Simulation summary

Experiment gives LiTaO3 (R3c) a volume of 10.56 Å³/atom (diffraction).
Q: What does AM05 give for LiNbO3-type lithium tantalate?
A: The cell volume per atom is 10.6 Å^3/atom.

As measured, NaBiO3 (R-3) has a = 5.56, c = 16.02 Å (diffraction).
Q: What does revPBE give for ilmenite NaBiO3 [R-3]?
A: The lattice parameter along the a axis is 5.712 Å and the c lattice constant is 16.708 Å.

Q: What does r2SCAN give for cobalt carbonate (CoCO3) [No. 167]?
A: The energy required to separate the solid into free neutral atoms is 5.53 eV per atom.

Task: estimate the BEEF-vdW result for pretulite (scandium phosphate).
Answer: formation enthalpy -2.89 eV per atom

Task: estimate the HSE06+D3 result for calcite-type vanadium borate [No. 167].
Answer: V spin magnetic moment ms 1.59 Bohr magnetons

Q: What does PBEsol give for L21 Pd2ZrAl?
A: The cell volume per atom is 16.3 Å^3/atom.

Experimentally, FeS2 (Pa-3) has a shear modulus of 132.5 GPa (pyrite, isotropic polycrystalline average), a Young's modulus of 299.9 GPa (pyrite), a Poisson's ratio of 0.137 (pyrite), a C11 of 381.8 GPa (single crystal, 300 K) and a C12 of 31 GPa (single crystal, 300 K).
Task: estimate the vdW-DF-cx result for cubic iron(II) disulfide.
Answer: isotropic modulus of rigidity 148 GPa, isotropic Young's modulus 345 GPa, ν (polycrystalline) 0.171, c11 439 GPa, c12 42.6 GPa and c13 42.6 GPa

Experimentally, Zn3As2 (P42/nmc) has a = 8.32, c = 11.76 Å (Zn3P2 type).
Q: What does MS2 give for zinc arsenide (Zn3As2) [No. 137]?
A: The lattice parameter along the a axis is 8.255 Å and the c lattice constant is 11.579 Å.